DFT results

orthorhombic KNO2 (Imm2, no. 44) was studied in PBE0, where its calculated minimum direct band gap equals 5.325 eV. orthorhombic GaAlPAs (Pmm2, no. 25) was studied in GW (G0W0 from PBE), where its calculated minimum direct band gap equals 2.078 eV. Within HSEsol, trigonal TiGeSi2O8 (P3m1, no. 156) (at 20 GPa) is found to have a calculated minimum direct band gap of 6.277 eV. orthorhombic lithium carbide (LiC) (Immm, no. 71) (+2.4% biaxial strain in the (001) plane) was studied in HSE06@PBE, where its calculated minimum direct band gap equals 4.739 eV. Within PBE+D3(BJ), trigonal Se (P3221) (-1% biaxial strain in the (0001) plane) is found to have a calculated minimum direct band gap of 0.403 eV. When unstrained Se (P3221) is measured, the smallest direct gap is 1.95 eV (at an unstated temperature). CsSb4F13 (I-4) was studied in PBE+D3(BJ), where its calculated minimum direct band gap equals 4.591 eV. trigonal Zn2SeTe (P3m1, no. 156) was studied in DFT-PBE, where its calculated minimum direct band gap equals 0.443 eV. In the lab, ZnSe0.5Te0.5 (alloy, F-43m) shows a band gap of 2.3 eV. trigonal Ge7Si (P3m1, no. 156) (+2% biaxial strain in the (0001) plane) was studied in DFT-r2SCAN (remark: doubtful: the gap is so narrow that the bands may be crossed or inverted), where its calculated minimum direct band gap equals 0.019 eV. rhombohedral Hf3Si3N8 (R3, no. 146) (+0.75% uniaxial strain along [0001]) was studied in HSE06@PBE, where its calculated minimum direct band gap equals 4.019 eV. A nanosheet of cadmium iodide (CdI2) was studied in DFT-r2SCAN, where its calculated minimum direct band gap equals 3.255 eV. Within GFN1-xTB (tight binding), GeSi2N4 (P21/m) (-1.6% uniaxial strain along [010]) is found to have a calculated minimum direct band gap of 3.836 eV. Al8P5As2Sb (R3m) was studied in vdW-DF-C09 (remark: doubtful: the gap is so narrow that the bands may be crossed or inverted), where its calculated minimum direct band gap equals 0.828 eV.